According to GGA-PBE, CsLaP4O12 in No. 4 has a mean atomic volume of 17.0 Å3/atom. Experimentally, it has a volume of 16.23 Å³/atom (293 K, diffraction).

According to r²SCAN, at 300 K with vibrations, HfGeO4 in I41/a has a mean atomic volume of 10.4 Å3/atom. As measured, HfGeO4 (I41/a) has a volume of 10.34 Å³/atom (diffraction).

According to RPBE, InPS4 in No. 82 has a mean atomic volume of 28.6 Å3/atom. In experiments on it, the volume is 23.87 Å³/atom (diffraction).

According to RPBE, galena (lead sulfide) has a mean atomic volume of 28.1 Å3/atom. In experiments on PbS (Fm-3m), the volume is 25.91 Å³/atom (150 K, diffraction).

At the r²SCAN level, lanthanum oxybromide in No. 129 shows a mean atomic volume of 21.9 Å3/atom. Measurements on LaOBr (P4/nmm) find a volume of 21.07 Å³/atom (diffraction).

At the revPBE+D3 level, antifluorite sodium telluride shows a mean atomic volume of 30.4 Å3/atom. In experiments on it, the volume is 32.42 Å³/atom (diffraction).

At the r²SCAN level, orthorhombic perovskite samarium orthoferrite shows a mean atomic volume of 11.6 Å3/atom. In the lab, it shows a volume of 11.64 Å³/atom (296 K, diffraction).

According to optB88-vdW, GdPd3 in Pm-3m has a mean atomic volume of 17.7 Å3/atom. Experiment gives it a volume of 16.98 Å³/atom (diffraction).

At the rVV10 level, body-centered cubic potassium shows a mean atomic volume of 67.7 Å3/atom. As measured, it has a volume of 75.62 Å³/atom (diffraction).

At the BEEF-vdW level, rutile manganese(II) fluoride in No. 136 shows a mean atomic volume of 13.9 Å3/atom. When MnF2 (P42/mnm) is measured, the volume is 13.10 Å³/atom (diffraction).

At the B3LYP level, CuSiO3·H2O in No. 148 shows a mean atomic volume of 10.2 Å3/atom. Experimentally, it has a volume of 9.99 Å³/atom (diffraction).

At the LDA level, α-beryllium sulfate shows a mean atomic volume of 11.2 Å3/atom. As measured, it has a volume of 11.59 Å³/atom (diffraction).

At the r²SCAN+D3 level, magnesium nickel carbide (MgNi3C) in No. 221 shows a mean atomic volume of 10.7 Å3/atom.

According to GGA-PBE, thallium lead iodide in No. 63 has a mean atomic volume of 43.6 Å3/atom. Experiment gives it a volume of 40.81 Å³/atom (diffraction).

At the r²SCAN0 level, potassium hydride in No. 225 shows a mean atomic volume of 22.5 Å3/atom. Experiment gives it a volume of 23.15 Å³/atom (diffraction).

According to r²SCAN+D4, molybdenum germanide (Mo5Ge3) in No. 193 has a mean atomic volume of 15.1 Å3/atom.